DFT results

Calculations on zinc-blende MgSe (+3% biaxial strain in the (001) plane, other dimensions held) with PET-OMat-S (machine-learned potential) yield an energy relative to the unstrained structure of 13.71 meV per atom and a mean in-plane stress σ∥ (positive = tensile) of 2.549 GPa.
Calculations on MgTe in P4_2/mnm, #136 (-0.5% uniaxial strain along [100]) with HSE06 yield a computed band gap of 3.27 eV. When unstrained MgTe (F-43m) is measured, the band gap is 3.6 eV.
Calculations on ScMn2B6 in Immm (spins ferromagnetic) with LDA yield a computed band gap of 0.00 eV.
With MS2, we obtain for Pd9CuSn2 in P4/mmm, #123 (remark: doubtful: it includes the strain energy of another functional's geometry) a formation enthalpy of -0.37 eV per atom.
With PBEsol, we obtain for RuPt8 in I4/mmm an electronic DOS in a window of about ±0.2 eV centered on the Fermi energy of 1.796 states/eV per atom.
Calculations on PtTl2F6 in P-3m1 (+1.5% uniaxial strain along [1-100]) with r2SCAN yield a cell volume per atom of 16.2 Å^3/atom.
Calculations on WCrSi4C6 in P3m1, #156 (+2.4% biaxial strain in the (0001) plane) with PBEsol+DMFT yield a computed band gap of 0.00 eV.
Calculations on Cd2BiPO6 in Cmc2_1, #36 with r2SCAN yield a cell volume per atom of 13.5 Å^3/atom.
Calculations on RbSmO2 in R-3m, #166 (-1.5% uniaxial strain along [0001]) with r2SCAN yield a net magnetic moment μ of 1.25 μB/atom.
Calculations on Mo3Co4Sn2 in P-3m1 with r²SCAN+rVV10 yield a net magnetic moment μ of 0.81 μB/atom.
Calculations on SnReTe4 in C2/m with r2SCAN yield a net magnetic moment μ of 0.25 μB/atom.
Calculations on CaGa in Pnma with HSE06 yield a cell volume per atom of 26.9 Å^3/atom.